Computed values

r²SCAN+SOC gives LaCuO₃ (#221) (at p = 8 GPa) a calculated VBM–CBM gap of 0.00 eV.
HSE06 predicts that MnNi3Te2Se2 (Cmm2) has a calculated VBM–CBM gap of 0.00 eV.
HSE06 gives Ge₂Si₅C (#156) (at p = 12 GPa) a calculated VBM–CBM gap of 0.00 eV.
LDA gives tungsten ditelluride (#186) (lattice fixed to that of PtTe₂) a calculated VBM–CBM gap of 0.00 eV. As measured, WTe2 (1T' monolayer, Pmn21) has a band gap of 0.06 eV (monolayer, film, ARPES).
TPSS gives Sn2Pt3S5Se5 (P3m1) (at 4 GPa) a calculated VBM–CBM gap of 0.00 eV.
v2-sregTM gives Ti₃HfCN₃ (#123) a calculated VBM–CBM gap of 0.00 eV.
HSE06 predicts that Ti₃NbAl₂ (#123) has a calculated VBM–CBM gap of 0.00 eV.
HSE06 predicts that PuPt₃ (#221) has a calculated VBM–CBM gap of 0.00 eV. When it is measured, the band gap is 0 eV (AuCu3 type, metallic, no gap).
HISS predicts that aluminum (strained +3.38% in shear between [001] and [110]) has a calculated VBM–CBM gap of 0.00 eV. In the lab, unstrained Al (Fm-3m) shows a band gap of 0 eV (a metal, no gap).
LDA gives PdCoPt₂ (#123) a calculated VBM–CBM gap of 0.00 eV.
PBEsol predicts that CdSc₂Zr (#123) ((001) biaxial strain, ε = +1.5%) has a calculated VBM–CBM gap of 0.00 eV.
rev-vdW-DF2 gives Sr₃GeH₂ (#63) a calculated VBM–CBM gap of 0.29 eV.